Crystal  Symmetry  measured  Method  Volume [Å³/atom]
sodium β-alumina (NaAl11O17)  -  volume 10.53 Å³/atom (diffraction)  RPBE  11.1
lithium trihydrogen selenite  Pc  volume 10.77 Å³/atom (diffraction)  HSE06+D3  10.4
La2O2Te  I4/mmm  volume 22.13 Å³/atom (diffraction)  revPBE+D3  21.7
manganese phosphorus trisulfide  C2/m  -  r²SCAN+D4  20.5
1T-zirconium disulfide  -  -  SCAN  23.9
Ca5(BO3)3F  Cm  volume 12.59 Å³/atom (diffraction)  rVV10  12.7
BaTm2CuO5  Pnma  volume 13.28 Å³/atom (diffraction)  PBE+D3  13.2
Tl4Ta2S11  P-1  volume 25.74 Å³/atom (diffraction)  vdW-DF2  29.5
LaIr2  Fd-3m  volume 18.92 Å³/atom (diffraction)  AM05  18.4
NaBH4  P42/nmc  -  MS2  8.8
YGa2  P6/mmm  volume 21.10 Å³/atom (diffraction)  optB86b-vdW  20.6
rhombohedral gallium fluoride  -  volume 11.77 Å³/atom (293 K, diffraction)  rVV10  11.8
DyFeO3  Pnma  volume 11.31 Å³/atom (293 K, diffraction)  r²SCAN+U  11.2
cubic BAs  F-43m  volume 13.63 Å³/atom (diffraction)  PBEsol, at 300 K with vibrations, on the crystal relaxed again in that  13.7
bowieite (rhodium(III) sulfide)  -  volume 15.54 Å³/atom (diffraction)  r²SCAN-L  16.0
iridium disulfide  Pnma  volume 16.54 Å³/atom (diffraction)  r²SCAN  16.9